SCAN+rVV10 gives Na6 O1 Te2 (P-3m1) a calculated smallest direct gap of 2.028 eV. DD-RSH-CAM predicts that La1 O6 Pb1 Sb1 (P312) (+2% isotropic strain within the (11-20) plane) has a calculated smallest direct gap of 5.001 eV. DFT (LDA) predicts that rock salt calcium monotelluride (Fm-3m) (at a pressure of 1.5 GPa) has a calculated smallest direct gap of 2.425 eV. DFT-HSE06 gives Al1 Au1 O8 Se2 (C2/m) a calculated smallest direct gap of 3.384 eV. DFT-HSE06 predicts that Br2 Ca1 Zn1 (R-3m) (using the CaHgBr2 cell parameters) has a calculated smallest direct gap of 3.374 eV. HISS+SOC predicts that B3 P1 Sb2 (P3m1) has a calculated smallest direct gap of 2.027 eV. DD-RSH-CAM+SOC gives TiO2 (titanium(IV) oxide) (Pmmn) a calculated smallest direct gap of 6.199 eV. As measured, TiO2 (anatase, I41/amd) has a smallest direct gap of 3.5 eV. DFT-PBEsol gives MgCd5Se6 (P3m1) a calculated smallest direct gap of 0.737 eV. DFT-HSE06 gives Cd5 Mg1 S6 (P3m1) a calculated smallest direct gap of 2.388 eV. GW (G₀W₀@HSE06) gives ordered In0.2Ga0.8N (I-4m2) a calculated smallest direct gap of 2.412 eV. Experimentally, In0.2Ga0.8N (alloy, P63mc) has a band gap of 2.66 eV (film, 45 nm, band-edge photoluminescence peak). DD-RSH-CAM gives ordered KCuSe0.25S0.75 (Imm2) (-1.2% isotropic strain within the (010) plane) a calculated smallest direct gap of 2.032 eV. TASK predicts that Be1 C1 N2 (I-4m2) has a calculated smallest direct gap of 5.272 eV.